rock-salt magnesium monoxide; DFT-r2SCAN; shear modulus of a randomly oriented polycrystal 135 GPa; E_iso 319 GPa; polycrystalline Poisson's ratio ν 0.181; elastic stiffness coefficient c11 312 GPa; elastic stiffness coefficient c12 94.7 GPa; elastic stiffness coefficient c13 94.7 GPa [observed: shear modulus = 131 GPa, Young's modulus = 300 GPa (cubic, polycrystal, 293 K), Poisson's ratio = 0.18 (295 K, Voigt-Reuss-Hill average of measured elastic constants), C11 = 286 GPa (single crystal, 293 K, ultrasonic), C12 = 92 GPa (single crystal)]
AlB2-type tantalum diboride [P6/mmm]; HSEsol; shear modulus of a randomly oriented polycrystal 230 GPa; E_iso 561 GPa; polycrystalline Poisson's ratio ν 0.222; elastic stiffness coefficient c11 668 GPa; elastic stiffness coefficient c12 146 GPa; elastic stiffness coefficient c13 222 GPa [observed: shear modulus = 228 GPa (powder), Young's modulus = 478 GPa (ceramic, 298 K, extrapolated to zero porosity)]